First-principles data

When AsCaHMn (P4/nmm, #129) (at 5 GPa) is calculated with v2-sregTM, the magnetic moment per atom is 0.44 μB/atom.
When C14H8Hg2I4S6 (P-1) is calculated with rVV10, the me* is 1.95 m0.
We ran r2SCAN on C2P13 (R-3m, #166) and found that its crystallographic density Dx is 2.667 g/cm³, its average nearest-neighbor distance is 1.961 Å, its unit-cell parameter a is 8.258 Å, its cell length c is 13.50 Å and its d_avg (P site to first-shell neighbours) is 2.595 Å.
When Mo4Nb3Ru (P4/mmm, #123) is calculated with MACE-MPA-0 (machine-learned potential), the frequency of the lowest Γ-point optical mode (negative values denote imaginary frequencies) is 57.77 1/cm.
When Hf3O11Sr4Ti (Pm, #6) is calculated with MACE-MPA-0 (machine-learned potential), the ΔEf is -3.33 eV atom⁻¹.
We ran r2SCAN on Pd4Ag5 (C2/m) (+0.75% biaxial strain in the (001) plane) and found that its unit-cell parameter a is 8.986 Å, its b-axis length is 4.069 Å, its cell length c is 8.449 Å, its crystallographic density Dx is 10.94 g/cm³, its average nearest-neighbor distance is 2.808 Å and its minimum first-shell coordination distance d_min of Ag is 2.790 Å.
When Ag2BaMgO8V2 (P-3, #147) (+1.6% uniaxial strain along [0001]) is calculated with PBEsol, the mean atomic volume is 13.4 Å³ per atom.
When CSnZr2 MAX phase is calculated with SG4, the near-Fermi-level density of states (DOS, window half-width ≈ 0.2 eV) is 0.402 states/eV per atom.
When BiFrKNa (P-3m1, #164) is calculated with HSE06, the mean atomic volume is 46.0 Å³ per atom.
When Al5As3InP3 (P3m1, #156) is calculated with PBEsol (remark: without LO-TO splitting), the highest phonon wavenumber at q = 0 (without LO–TO splitting) is 451 1/cm.
When Ti6C3N2 (C2/m) is calculated with vdW-DF, the near-Fermi-level density of states (DOS, window half-width ≈ 0.4 eV) is 0.369 states/eV per atom.
We ran OFR2 on CoGe3Ni3Zr2 (Amm2, #38) (+2% biaxial strain in the (001) plane, other dimensions held) and found that its near-Fermi-level density of states (DOS, window half-width ≈ 0.2 eV) is 0.716 states/eV per atom.
We ran PBEsol on Y2Pd5Si2 (P4/mmm) (remark: without LO-TO splitting) and found that its highest phonon wavenumber at q = 0 (without LO–TO splitting) is 444 1/cm.
We ran PET-OMat-S (machine-learned potential) on PbHg4S5 (I4/mmm) (remark: without LO-TO splitting) and found that its highest phonon wavenumber at q = 0 (without LO–TO splitting) is 236 1/cm.
We ran HSE06 on SrCaLa2Ag2Se6 (Pm) and found that its ΔEf is -1.73 eV atom⁻¹.
When Ba4SnGe3O12 (P1) (+2% biaxial strain in the (001) plane) is calculated with PBEsol, the calculated Eg (direct) is 2.930 eV.
When Cd2S2SeTeZn2 (P4/mmm, #123) is calculated with PBEsol, the mean atomic volume is 20.6 Å³ per atom.
When AgBeNaSe4Si (C2, #5) is calculated with SOGGA (remark: doubtful: it includes the strain energy of another functional's geometry), the ΔEf is -0.49 eV atom⁻¹.
We ran PBEsol on Ba2Cd4GeO14Si3 (Pm, #6) and found that its me* is 0.42 m0.
When alpha-O3U (P-3m1, #164) is calculated with DD-r2SCANH, the calculated band gap is 2.95 eV. Measurements on O3U (P-3m1) find a band gap of 2.26 eV (film, UV-vis spectroscopy).
We ran PET-MAD-S 1.6 (machine-learned potential) on AgAuLi2Sb4 (P1, #1) (remark: without LO-TO splitting) and found that its highest phonon wavenumber at q = 0 (without LO–TO splitting) is 295 1/cm.
We ran WC on Mg2O6TiZr (P4/mmm, #123) (remark: doubtful) and found that its directionally averaged hole effective mass (harmonic mean) is 1.669 m0.
We ran PET-OMat-S (machine-learned potential) on Cd2N4VW (P-6m2, #187) and found that its frequency of the lowest Γ-point optical mode (negative values denote imaginary frequencies) is 13.58 1/cm.
We ran MS1 on NbO5Sb (P4/nmm, #129) and found that its calculated Eg (direct) is 2.629 eV.